First-principles data

Task: estimate the PBEsol result for trigonal F6LiRbTi (#149).
Answer: volume 15.8 Å³/atom

Task: estimate the r2SCAN result for Zr2Au4Cd3 (C2/m).
Answer: volume 19.4 Å³/atom

Q: What does HSE06 give for rhombohedral AlCoO6Sc2 (#146)?
A: The calculated min. direct gap is 4.299 eV.

Q: What does PBEsol give for rhombohedral Ag3Mn3S8V (#166)?
A: The incompressibility is 61 GPa.

Task: estimate the r2SCAN result for rhombohedral Co4Cu (#166).
Answer: N(E) within ~0.2 eV of EF 0.667 states/eV per atom, spin polarization near the Fermi level -61.10 % and maximum site-projected spin moment 1.903 μB

Q: What does PBEsol give for Cu2ZnSnS4 (Aem2)?
A: The formation enthalpy is -0.42 eV per atom.
Measurements on Cu2ZnSnS4 (I-4) find a formation enthalpy of -468 kJ/mol (at 298 K, by reaction calorimetry from simple sulphides).

Q: What does r2SCAN give for tetragonal Fe4MnV5 (#123) (+3% biaxial strain in the (001) plane, other dimensions held) (remark: doubtful)?
A: The N(E) within ~0.2 eV of EF is 0.590 states/eV per atom, the spin polarization near the Fermi level is 34.46 % and the maximum site-projected spin moment is 2.871 μB.

Task: estimate the r2SCAN+D4 result for alpha-tetrathiafulvalene (C6H4S4) (#14) (+1.5% biaxial strain in the (001) plane).
Answer: volume 14.0 Å³/atom
Experiment gives unstrained C6H4S4 (P21/c) a volume of 13.85 Å³/atom (98 K, diffraction).

Task: estimate the PBEsol+DMFT result for VRu4Ge3 (I4/mmm).
Answer: calculated band gap Eg 0.00 eV

Q: What does PBEsol give for orthorhombic C2FeSc (#38) (+1.6% biaxial strain in the (001) plane)?
A: The total magnetic moment per atom is 0.23 μB/atom.

Q: What does SevenNet-l3i5 (machine-learned potential) give for AuAsF6 (Fm-3m)?
A: The volume is 19.4 Å³/atom.

Q: What does HISS give for trigonal C4TaTi2V3 (#164) (at 4 GPa) (remark: doubtful: the cell isn't fully relaxed)?
A: The calculated band gap Eg is 0.00 eV.

Q: What does GFN1-xTB (tight binding) give for orthorhombic PtRu7 (#42) (+2% uniaxial strain along [010])?
A: The energy difference ΔE with respect to the unstrained lattice is 6.118 meV per atom and the stress along the uniaxial loading direction (positive for tension) is 5.667 GPa.

Task: estimate the optB88-vdW result for Ag5Li3 (P4/mmm) (at 3 GPa).
Answer: N(E) within ~0.2 eV of EF 0.337 states/eV per atom

Task: estimate the r2SCAN result for orthorhombic CdCs2S2 (#72).
Answer: volume 35.3 Å³/atom

Task: estimate the r2SCAN+D3(BJ) result for rhombohedral COS (#160) (at 3 GPa).
Answer: calculated min. direct gap 4.749 eV

Q: What does r2SCAN give for tetragonal AgAsAu2Te4 (#121)?
A: The formation enthalpy is 0.01 eV per atom.

Task: estimate the r2SCAN result for TaNbAu8Ag2 (P4/mmm) (+1.5% uniaxial strain along [001]).
Answer: a-axis length 2.897 Å, c 25.02 Å, mass density 16.33 g/cm^3, avg. NN distance rNN 2.886 Å, smallest first-neighbour distance of tantalum 2.868 Å and longest Ta–neighbour distance in the first coordination sphere 2.897 Å

Task: estimate the PET-OMat-S (machine-learned potential) result for BeZrIrAl (P-42m).
Answer: formation enthalpy -0.53 eV per atom

Q: What does PBEsol give for tetragonal AsAu4In2Sb (#139) (remark: doubtful)?
A: The N(E) within ~0.2 eV of EF is 0.446 states/eV per atom.

Task: estimate the r2SCAN+D3(BJ) result for trigonal SSe3TaW (#164) (at 2 GPa).
Answer: a-axis length 3.317 Å, c 25.01 Å, mass density 8.833 g/cm^3, avg. NN distance rNN 2.511 Å, smallest first-neighbour distance of tungsten 2.429 Å and longest W–neighbour distance in the first coordination sphere 2.536 Å

Q: What does LDA give for A15 Zr3Au (Pm-3n)?
A: The N(E) within ~0.2 eV of EF is 1.117 states/eV per atom.

Task: estimate the LDA result for tetragonal AgPd2Sb (#123).
Answer: N(E) within ~0.2 eV of EF 0.465 states/eV per atom and mean magnitude of the group velocity on the Fermi surface 6.345 10⁵ m/s

Task: estimate the rev-vdW-DF2 result for orthorhombic GaNb (#62).
Answer: volume 16.7 Å³/atom